First-principles data

Within r2SCAN, rhombohedral ScBN2 (#160) (remark: doubtful) is found to have a reciprocal of the direction-averaged inverse hole effective mass of 0.723 m0.

Within PBE, orthorhombic GaAl3P3As (#25) is found to have a mean atomic volume of 22 Å^3/atom.

SnZnO2 (P4/nmm) was studied in MACE-MPA-0 (machine-learned potential) (remark: doubtful: it includes the strain energy of another functional's geometry), where its ΔH_f equals -1.3 eV atom⁻¹.

CuAu-ordered In0.5Ga0.5P (#115) was studied in LDA, where its theoretical VBM–CBM gap equals 0.9 eV. Experiment gives In0.5Ga0.5P (alloy, F-43m) a band gap of 1.9 eV (298 K, direct, random alloy (disordered Ga/In)).

monoclinic AuAlSb4O12 (#10) (-1.6% biaxial strain parallel to (010)) was studied in r2SCAN (remark: doubtful), where its mean density of states in a window of roughly ±0.4 eV centred on E_F equals 0.090 states/eV per atom.

Within LAK, orthorhombic ordered Ge0.5Si0.5O2 (#20) (remark: doubtful: it includes the strain energy of another functional's geometry) is found to have a ΔH_f of -2.4 eV atom⁻¹.

Within PBE, rhombohedral AgCrS2 (#160) is found to have a lowest ω_opt(Γ) (< 0 if imaginary) of 30.23 cm^-1.

hexagonal BN (#187) (2 GPa) was studied in HSE06@PBE, where its theoretical VBM–CBM gap equals 5.6 eV. When BN (P-6m2) at ambient pressure is measured, the optical gap is 6.04 eV (deep-UV cryogenic micro-photoluminescence of the exciton).

cubic NiAl2 (#225) was studied in MS2, where its ΔH_f equals -0.4 eV atom⁻¹.

monoclinic Na2VAlO4 (#12) (ISPIN = 1) was studied in PBE, where its mean atomic volume equals 10 Å^3/atom.

cubic IrAl (#221) (constrained to the NiAl lattice) was studied in PBEsol, where its compression modulus equals 436 GPa.

Within r2SCAN, cubic Mn3GaN (#221) (ISPIN = 1) (remark: doubtful: it includes the strain energy of another functional's geometry) is found to have an energy relative to the FM-initialized state of 272.3 meV per Mn atom.